Crystal & Symmetry & Case & Method & Remark & Result & experiment \\
\hline
Zr$_{3}$Sn & No. 194 & - & MACE-MPA-0 (machine-learned potential) & - & enthalpy of formation -0.4 eV atom⁻¹ & - \\
Ag$_{2}$SnAsSe$_{2}$S$_{2}$ & No. 1 & superlattice, 1/1 stacking & PBEsol & - & enthalpy of formation -0.2 eV atom⁻¹ & - \\
ordered Hf$_{0.5}$Zr$_{0.5}$GaSn$_{2}$ & No. 65 & superlattice, 1/1 stacking & LDA & doubtful: differences from other cells or methods may come from unequal k-meshes, smearings or other settings & DOS near E$_{F}$ (about ±0.4 eV) 0.599 states/eV per atom & - \\
InSb$_{2}$Te$_{4}$ & - & isolated sheet, bilayer, 180° twist, Te on top of Te & r²SCAN+D3(BJ) & - & workfunction 4.6 eV & - \\
ScNbCN & No. 187 & superlattice, 2/2 stacking & PET-OMat-S (machine-learned potential) & - & enthalpy of formation -1.1 eV atom⁻¹ & - \\
ordered RbAl$_{0.5}$Ga$_{0.5}$S$_{2}$ & No. 5 & superlattice, 1/1 stacking & r²SCAN & - & enthalpy of formation -1.3 eV atom⁻¹ & - \\
ordered Mg$_{0.5}$Cd$_{0.5}$Te$_{0.5}$Se$_{0.5}$ & No. 123 & superlattice, 3/3 stacking & PBEsol & - & DOS near E$_{F}$ (about ±0.4 eV) 0.196 states/eV per atom & - \\
fluorite-type tin(IV) oxide & - & - & optB88-vdW+U & - & average volume per atom 11 Å3/atom & SnO2 (P42/mnm): volume = 11.92 Å³/atom (diffraction) \\
PbTlSeBr & No. 160 & - & DD-PBE0 & - & theoretical bandgap energy 1.4 eV & - \\
Po$_{3}$Bi$_{2}$ & - & isolated sheet, 2L, θ = 0°, Po aligned over a deeper Po atom & LDA & - & interlayer binding energy E$_{b}$ of the two sheets 0.466 J/m² & - \\
MnPtS$_{4}$ & No. 12 & - & HSE03 & - & maximum site-projected spin moment 3.492 μB & - \\
Na4SiGeO6 & Cm & 1 + 1 superlattice & SOGGA & - & static dielectric constant ε$_{0}$ 6 & - \\
OsRuN$_{4}$ & No. 10 & superlattice, 1/1 stacking & HSE06 & - & enthalpy of formation 0.5 eV atom⁻¹ & - \\
V$_{2}$Fe & No. 139 & - & PBEsol & - & DOS near E$_{F}$ (about ±0.4 eV) 1.081 states/eV per atom; spin polarisation of the electronic states near the Fermi level 15.66 %; maximum site-projected spin moment 0.391 μB; MCA energy (positive for easy-axis anisotropy) -0.001 meV atom⁻¹; magneto-crystalline anisotropy energy (MAE) per volume (positive values favour an easy axis) -0.013 MJ/m³; orbital moment of the most magnetic element 0.005 μB & - \\
Zr8TeSe2S & Cm & 1 + 1 superlattice & LDA & - & DOS near E$_{F}$ (about ±0.4 eV) 0.599 states/eV per atom & - \\
CsZnP & No. 194 & - & SCAN+rVV10 & - & enthalpy of formation -0.5 eV atom⁻¹ & - \\
MgHfZrIn & No. 47 & superlattice, 2/2 stacking & PET-OMAD-S (machine-learned potential) & - & enthalpy of formation -0.2 eV atom⁻¹ & - \\
MnFe$_{3}$Co$_{3}$Pt & No. 6 & superlattice, 2/2 stacking & PBEsol & - & average bond length from Fe to its 8 closest atoms 2.472 angstrom; average bond length from Co to its 8 closest atoms 2.468 angstrom & - \\
CsAlBiH & No. 156 & - & r²SCAN & - & electron effective mass 0.08 m0 & - \\
ordered BaAg$_{2}$ZnSi$_{0.5}$Ge$_{0.5}$ & No. 31 & superlattice, 2/2 stacking & M11-L & - & theoretical bandgap energy 0.0 eV & - \\
TaMoVCrC$_{2}$ & No. 6 & superlattice, 2/2 stacking & r²SCAN+rVV10 & - & DOS near E$_{F}$ (about ±0.4 eV) 0.610 states/eV per atom & - \\
CrFeIr$_{2}$ & No. 10 & superlattice, 2/2 stacking & SevenNet-0 (machine-learned potential) & - & isotropic shear modulus μ (Hill approximation) 71.60 GPa; E$_{VRH}$ 198.8 GPa; Poisson's ratio ν$_{H}$ in the Hill approximation 0.388; polycrystalline longitudinal elastic wave velocity v$_{l}$ 5.003 km/s; transverse sound velocity v$_{t}$ of the polycrystalline aggregate 2.138 km/s; Debye temperature from elastic wave velocities 305.6 K & - \\
γ′-TaCo$_{3}$ & - & - & PBEsol & - & enthalpy of formation -0.3 eV atom⁻¹ & - \\
YbNi2As2 & I4/mmm & - & LDA & - & DOS near E$_{F}$ (about ±0.4 eV) 0.574 states/eV per atom & - \\
Ir3Au2 & R-3m & - & PET-OMat-S (machine-learned potential) & - & enthalpy of formation 0.3 eV atom⁻¹ & - \\
Sc$_{2}$MnFeCoAl & No. 11 & superlattice, 1/1 stacking & rMS-RPBEl & - & net spin moment 0.6 μB per atom & - \\
MnCrB$_{4}$ & No. 191 & superlattice, 2/2 stacking & SevenNet-0 (machine-learned potential) & - & second-order elastic constant C$_{11}$ 494.8 GPa; second-order elastic constant C$_{12}$ 355.9 GPa; second-order elastic constant C$_{13}$ 175.3 GPa; second-order elastic constant C$_{33}$ 246.8 GPa; second-order elastic constant C$_{44}$ 0.05 GPa & - \\
Ni$_{4}$CuAgPb$_{2}$ & No. 11 & superlattice, 2/2 stacking & PBEsol & - & DOS near E$_{F}$ (about ±0.4 eV) 0.612 states/eV per atom & - \\
LaCoBi$_{2}$ & No. 129 & - & PBEsol & - & average volume per atom 25 Å3/atom & - \\
TaNb2SiGe & Cmmm & 2 + 2 superlattice & TM & - & DOS near E$_{F}$ (about ±0.4 eV) 0.540 states/eV per atom & - \\
Sr$_{2}$VO$_{3}$ & No. 164 & - & PBEsol & not the ground state & net spin moment 0.5 μB per atom & - \\
CsAuSe$_{2}$ & No. 127 & - & r²SCAN & - & electron effective mass 0.56 m0 & - \\